Calculations on CrPt2 [Immm, orthorhombic] with PBEsol+DMFT (remark: not the ground state) yield a calculated band gap of 0.0 eV.
With r2SCAN+SOC, we obtain for AgAu2TeSe3I [Cm, monoclinic] (+1.5% uniaxial deformation along [001]) a calculated band gap of 0.8 eV.
With PBEsol, we obtain for Mg3Sc2 [R-3m] a calculated band gap of 0.0 eV.
Calculations on MgZr2Sn [P4/mmm, tetragonal] with HSE06 yield a calculated band gap of 0.0 eV.
Calculations on YZnGa [P63mc, hexagonal] (P = 4 GPa) with HISS yield a calculated band gap of 0.0 eV.
With r2SCAN+SOC, we obtain for LiCu3TiTe4 [P-43m, cubic] a calculated band gap of 1.1 eV. In the lab, it shows a band gap of 1.34 eV (powder, diffuse reflectance).
Calculations on RbSrMgIn [F-43m, cubic] (in the BaSrMgIn lattice) with vdW-DF-cx yield a calculated band gap of 0.0 eV.
With HSE06, we obtain for Fr3CsPt2H4 [Amm2] a calculated band gap of 2.1 eV.
With r2SCAN+rVV10, we obtain for zirconium triselenide [P21/m, monoclinic] (uniaxially strained by +2% along [010], zero transverse strain) a calculated band gap of 0.8 eV. In experiments on ZrSe3 (P21/m), the optical gap is 1.1 eV (for indirect transitions, at room temperature, from a Tauc plot of absorption, on a single crystal).
With HSE12s, we obtain for Fe6Co3SiGe2 [C2/m, monoclinic] a calculated band gap of 0.0 eV.
With HSE06, we obtain for In3BN2P2 [P-4m2, tetragonal] (+1.5% (001) biaxial strain) a calculated band gap of 0.0 eV.
Calculations on 3C-SiC [F-43m] with DD-RSH-CAM yield a calculated band gap of 2.5 eV. In the lab, it shows a band gap of 2.2 eV (3C, bulk).